Simulation summary

1. LaYAl₄ (F4̄3m): GGA-PBE lattice constant a 8.020 Å, density 4.323 g/cm³, mean distance to the nearest neighbour 2.998 Å
2. PbCdSe₂ (R3̄m), at 1 GPa: r²SCAN computed band gap 0.7 eV
3. cubic perovskite BaPaO₃: AM05 volume 18 Å³/atom
4. Y₂Ga₃N₅ (Immm): PET-MAD-S 1.6 (machine-learned potential) lowest optical phonon at the zone centre (negative if imaginary) -286.9 cm⁻¹
5. Pd₃Cd₃Sb₂ (Pm), +1% biaxial strain in the (010) plane: GGA-PBEsol longest distance from Sb to its first shell of neighbours 3.216 Å, strain normal to the (010) plane -1.311 %
6. Cd₄S₂SeTe (P4mm): rev-vdW-DF2 (remark: doubtful) volume 24 Å³/atom
7. CrMoO₆, freestanding sheet: SCAN (remark: doubtful) ionization energy 8.6 eV
8. RuCo2NiSi8 (C2/m): SevenNet-0 (machine-learned potential) energy of formation -0.4 eV/atom
9. W₃MoSe₄Te₄ (Pm), +2.4% uniaxial strain along [100], other dimensions held: rev-vdW-DF2 computed smallest direct gap 0.907 eV
10. Ge₂Sb₂SeTe₄ (Cm): GGA-PBEsol computed band gap 0.0 eV; vs lab value: Ge2Sb2SeTe4 (alloy, R-3m): band gap 0.59 eV (film, FTIR reflectance and ellipsometry)
11. Mn₃Zn₂In (P4/mmm), on the lattice of Mn3Zn2Al: revPBE density of states within about 0.2 eV of the Fermi level 0.655 states/eV per atom, spin polarisation near the Fermi level -43.92 %, largest spin moment on one atom 2.849 μB
12. SnGeSi₂O₈ (P3), at 2 GPa: MACE-MPA-0+D3(BJ) (machine-learned potential) volume 17 Å³/atom
13. PbTl2C2 (P-3m1): rev-vdW-DF2 volume 19 Å³/atom
14. GaAlO₃, freestanding sheet: GGA-PBE (remark: doubtful) electron affinity 7.0 eV
15. K₅NaSe₃ (P6̄2m): SevenNet-0 (machine-learned potential) volume 37 Å³/atom
16. AgBiV₄O₁₂ (P1̄), +1.5% uniaxial strain along [010]: GGA-PBE volume 16 Å³/atom
17. wurtzite HgS (P63mc), started as wurtzite: r²SCAN bulk modulus 58 GPa; vs lab value: HgS (cinnabar): bulk modulus 19.4 GPa (isothermal, powder XRD)
18. BaZrO₂Se (P4/mmm): GGA-PBE elastic constant C33 153.5 GPa, elastic constant C44 35.87 GPa, Poisson's ratio (Hill average) 0.248, longitudinal speed of sound in a polycrystal 5.644 km/s, transverse speed of sound in a polycrystal 3.268 km/s, elastic Debye temperature 396.1 K
19. BeSiCO (I212121): HSE06@PBE computed band gap 2.4 eV
20. cubic CsPbBr3 (Pm-3m): DFT-LDA lattice constant a 5.786 Å, density 4.970 g/cm³, mean distance to the nearest neighbour 3.133 Å, shortest distance from Cs to its first shell of neighbours 4.092 Å, longest distance from Cs to its first shell of neighbours 4.092 Å; vs lab value: a = 5.874 Å (cubic perovskite); CsPbBr3 (orthorhombic, Pnma): density 4.87 g/cm³ (300 K)
21. FeCo₇ (Fmmm): GGA-PBE computed band gap 0.0 eV
22. WSSe (Cm), -0.8% biaxial strain in the (100) plane: DFT-LDA hole mass (harmonic mean over directions) 0.782 m_e
23. wurtzite CuI: B3LYP computed smallest direct gap 2.656 eV; vs lab value: CuI (F-43m): band gap 3.0 eV
24. SiGe₇ (P3m1), -3% uniaxial strain along [0001]: GFN1-xTB (tight binding) lowest optical phonon at the zone centre (negative if imaginary) 39.79 cm⁻¹
25. LiBO₂ (P2₁/c), -1% biaxial strain in the (001) plane: GLLB-SC hole mass (harmonic mean over directions) 2.072 m_e
26. PbBi₂ZrO₆ (R32): MACE-MPA-0 (machine-learned potential) (remark: without LO-TO splitting) top optical phonon 634 cm-1
27. NbAu (P4/nmm): MACE-MPA-0 (machine-learned potential) energy of formation -0.1 eV/atom
28. Hg₄Zn₄S₇Se (P3m1), -4.5% uniaxial strain along [0001], other dimensions held: HSE computed band gap 1.2 eV
29. Rb₂Ge₂Br₃I₃ (Cm): GGA-PBEsol hole mass (harmonic mean over directions) 0.050 m_e
30. In₃BN₄ (P3m1): DFT-LDA volume 13 Å³/atom
31. HgCdSeTe (P3m1), on the lattice of HgZnSeTe: MACE-MPA-0 (machine-learned potential) (remark: without LO-TO splitting) top optical phonon 169 cm-1
32. GaBAsSb (P3m1): PET-MAD-S 1.6 (machine-learned potential) (remark: doubtful: it relaxed to a cell whose proportions differ from the given one's by over 8%) elastic constant C11 139.6 GPa, elastic constant C12 56.53 GPa, elastic constant C13 11.78 GPa, elastic constant C33 37.49 GPa, elastic constant C44 -7.31 GPa